Calculated properties

At the SevenNet-l3i5 (machine-learned potential) level, hexagonal ZnIn2HfO6 (No. 187) shows an elastic stiffness coefficient c44 of 54.42 GPa.
At the HSE06 level, a 2D sheet of SnSeTe (remark: doubtful: this k-mesh is coarse for a metal) shows a work function Φ of 5.3 eV.
According to r²SCAN, cubic Laves phase LuAl2 has an electronic density of states near the Fermi level (within about 0.2 eV) of 0.530 states/eV per atom, a G_Hill of 71.69 GPa, a VRH-averaged elastic modulus E of 170.7 GPa, an elastic stiffness coefficient c11 of 202.6 GPa, an elastic stiffness coefficient c12 of 36.42 GPa and an elastic stiffness coefficient c44 of 64.95 GPa.
At the PBE level, tetragonal Sc3In2N5 (No. 139) (+0.75% uniaxial strain along [001]) shows an a-axis length of 3.237 angstrom, a unit cell dimension c of 23.33 angstrom, a crystal density of 5.904 g/cm³, a mean distance to the closest neighbouring atom of 2.261 angstrom, a minimum first-shell distance around Sc of 2.220 angstrom and a largest Sc–ligand distance in the first coordination shell of 2.350 angstrom.
According to MACE-MPA-0 (machine-learned potential), TaWC (C2/m) has a minimum optical phonon frequency ω_min at the Γ point (imaginary modes negative) of 93.44 1/cm.
At the r²SCAN level, hexagonal TiAl (No. 187) shows a cell volume per atom of 17 A^3/atom.
According to PET-OMat-S (machine-learned potential), tetragonal Ta3Si5 (No. 123) has a cell volume per atom of 15 A^3/atom.
According to PET-MAD-S 1.6 (machine-learned potential), monoclinic Na2LiSc3S6 (No. 10) has a bulk elastic modulus of 77 GPa.
According to rigid-ion Morse (force field), tetragonal perovskite SrZrO3 (+1.2% biaxial strain in the (001) plane) has a strain energy E_s of 4.123 meV/atom and an avg. in-plane stress (+ = tension) of 3.813 GPa.
According to PET-OMat-S (machine-learned potential), tetragonal ZrWZn6 (No. 123) has a G_Hill of 68.65 GPa, a VRH-averaged elastic modulus E of 173.6 GPa, an elastic stiffness coefficient c11 of 187.4 GPa, an elastic stiffness coefficient c12 of 88.83 GPa, an elastic stiffness coefficient c13 of 90.81 GPa and an elastic stiffness coefficient c33 of 188.4 GPa.
At the PBE level, In5Sb3As2 (I-4m2) (-2.25% biaxial strain in the (001) plane) shows an a-axis length of 4.481 angstrom, a unit cell dimension c of 32.83 angstrom, a crystal density of 5.487 g/cm³, a mean distance to the closest neighbouring atom of 2.754 angstrom, a minimum first-shell distance around Sb of 2.828 angstrom and a largest Sb–ligand distance in the first coordination shell of 2.830 angstrom.
According to vdW-DF-cx, orthorhombic ZrTi3N4Cl4 (No. 35) has a cell volume per atom of 17 A^3/atom.
At the PBE level, trigonal In2GaNAs2 (No. 156) (at 1.5 GPa) shows an a-axis length of 3.973 angstrom, a unit cell dimension c of 10.02 angstrom, a crystal density of 5.616 g/cm³, a mean distance to the closest neighbouring atom of 2.380 angstrom, a minimum first-shell distance around Ga of 2.337 angstrom and a largest Ga–ligand distance in the first coordination shell of 2.474 angstrom.
At the PBEsol level, In4PAs2Sb (Amm2) shows a crystal density of 5.454 g/cm³, a mean distance to the closest neighbouring atom of 2.615 angstrom, an a-axis length of 4.340 angstrom, a cell length b of 8.702 angstrom, a unit cell dimension c of 12.28 angstrom and an In-site bond length averaged over the 4 nearest neighbours of 2.663 angstrom.
Experiment gives LiSi (I41/a) a density of 1.852 g/cm³. At the r²SCAN level, orthorhombic LiSi (No. 71) shows a crystal density of 1.514 g/cm³, a mean distance to the closest neighbouring atom of 2.389 angstrom, an a-axis length of 4.249 angstrom, a cell length b of 5.518 angstrom, a unit cell dimension c of 6.552 angstrom and a mean distance between the Si site and its first-shell neighbors of 2.189 angstrom.
According to PET-MAD-S 1.6 (machine-learned potential), Ga2PSb (R3m) has a cell volume per atom of 24 A^3/atom.
At the PBE0 level, cubic Cs3YBr6 (No. 225) shows a computed E_gap of 6.0 eV.
According to PBE+D3, triclinic Te4Se5 (No. 1) (P1 order with 67% unlike pairs) (remark: doubtful: it includes the strain energy of another functional's geometry) has a ΔE_f of 0.0 eV/atom.
When NiFe (alloy, Fm-3m) is measured, the saturation moment per atom is 1.64 μB (magnetic induction). According to LAK, cubic NiFe (No. 221) has a net magnetic moment μ of 1.9 μB per atom.
According to LDA, KSbP2 (Fd-3m) has a ΔE_f of 0.7 eV/atom.
At the PBEsol level, tetragonal ScNbO4 (No. 115) shows a hole conductivity effective mass (directional harmonic mean) of 1.225 m0.
At the PBE level, cubic TiCo (No. 221) shows a cell volume per atom of 13 A^3/atom.
At the r²SCAN level, Co2SSe (P-4m2) shows a computed E_gap of 0.0 eV.
In experiments on S (orthorhombic S8, Fddd) at ambient pressure, the highest zone-centre phonon is 470 cm⁻¹ (powder, Raman). At the SevenNet-l3i5+D3(BJ) (machine-learned potential) level, trigonal S (No. 152) (at 1.5 GPa) (remark: without LO-TO splitting) shows an ω_max(Γ) of 483 1/cm.
At the PBE level, AuZnGaAs2 (P2/m) shows a cell volume per atom of 21 A^3/atom.
At the PBE level, rhombohedral MgZn4S5 (No. 160) (+3% biaxial strain in the (0001) plane, other dimensions held) shows a mean distance to the closest neighbouring atom of 2.396 angstrom, a minimum first-shell distance around S of 2.380 angstrom and a largest S–ligand distance in the first coordination shell of 2.504 angstrom.
According to PBEsol, monoclinic Y2TiSiO7 (No. 8) has a computed E_gap of 4.3 eV.
According to PET-OMAD-S (machine-learned potential), orthorhombic WTiO4 (No. 65) has a cell volume per atom of 11 A^3/atom.
At the r²SCAN level, trigonal HfTa2C2Si (No. 164) (at 10 GPa) shows a cell volume per atom of 13 A^3/atom.
At the PW91 level, Sr2MnFeO6 (P4/mmm) (+1.6% biaxial strain in the (100) plane) shows a net magnetic moment μ of 0.7 μB per atom.
At the PBEsol level, a 2D sheet of WS2 (+1% uniaxial strain in its plane, at right angles to a shortest lattice vector) shows a mean distance to the closest neighbouring atom of 2.399 angstrom, a thickness between the outermost atoms of 3.126 angstrom, a minimum first-shell distance around W of 2.399 angstrom, a largest W–ligand distance in the first coordination shell of 2.407 angstrom and a resulting in-plane strain in the transverse direction of -0.197 %.
According to r²SCAN, orthorhombic TiWSi2 (No. 25) has an electronic density of states near the Fermi level (within about 0.2 eV) of 0.371 states/eV per atom and a mean magnitude of the group velocity on the Fermi surface of 6.317 10⁵ m/s.